Computed values

[SCAN] InScSi2O7 in C2, no. 5, nitrogen atom occupying an oxygen lattice site (site 3 of 4), site fraction 1/21: net μ_spin per cell = 1 Bohr magnetons, largest atomic spin magnetic moment = 0.571 Bohr magnetons
[r2SCAN] orthorhombic GeSe, 2D slab, 2-layer stack: ionization potential (IP) = 4.7 eV [expt.: GeSe (orthorhombic layered, Pnma): ionisation energy = 5.48 eV (XPS)]
[rVV10] Ni2Ge in Pnma, (010) surface, 7.7 Å film: work function φ = 5.0 eV
[PBEsol] In2PSb in R3m, no. 160, neutral antimony-on-phosphorus antisite, supercell size: 28 atoms: N(E) within ~0.4 eV of EF = 0.052 states/eV per atom
[LDA] InScO3 in R-3, no. 148, (0001) facet, 19.4 Å thin film: conduction band minimum below the vacuum level = 3.8 eV
[PBE] PbAgLi2 in F-43m, no. 216, (110) facet, 9.4 Å thin film (remark: doubtful: it includes the strain energy of another functional's geometry): γ_surf = 0.6 J/m^2
[PBE+D3(BJ)] Pd2Te2SeS in P3m1, no. 156, neutral selenium-on-palladium antisite (next to 6 Te), supercell size: 36 atoms: N(E) within ~0.4 eV of EF = 0.456 states/eV per atom
[AM05] Pd2LaSb2 in P4/nmm, no. 129, (100) facet, 9.3 Å thin film: work function φ = 3.9 eV
[PBE] In2Sc2YN5 in C2/m, no. 12, (100) facet, 9.5 Å thin film: work function φ = 5.0 eV
[LDA] TiCoO3 in R-3, no. 148: N(E) within ~0.4 eV of EF = 0.560 states/eV per atom, spin polarization near EF = -95.29 %, largest atomic spin magnetic moment = 2.493 Bohr magnetons [expt.: ordered moment = 3.08 μB (for Co, at 1.5 K, by neutron diffraction, on a powder)]
[r2SCAN] Cu2AgWTi in I4mm, no. 107: a-axis length = 2.730 Å, c = 19.42 Å, density = 10.71 g/cm3, nearest-neighbor distance averaged over all atoms = 2.687 Å, minimum interatomic distance = 2.673 Å
[r2SCAN] Nb3TaAs2Sb2 in Pmm2, no. 25: a-axis length = 3.570 Å, b-axis lattice constant = 3.575 Å, c = 12.18 Å
[MACE-MPA-0 (machine-learned potential)] Ni2HfSb in P63/mmc, no. 194: atomic volume = 16 Å³ per atom
[r2SCAN] Cu4O3 in I41/amd, neutral Cu vacancy (2-fold site), 28-atom cell: N(E) within ~0.4 eV of EF = 0.325 states/eV per atom, spin polarization near EF = 17.16 %, largest atomic spin magnetic moment = 0.570 Bohr magnetons
[LDA] Al2YLaO6 in Imm2, no. 44, cadmium atom occupying an aluminum lattice site, site fraction 1/8: net μ_spin per cell = 1 Bohr magnetons, largest atomic spin magnetic moment = 0.124 Bohr magnetons
[PBE+D3(BJ)] Mo3NbTe8 in Pm, no. 6: E_f = -0.3 eV per atom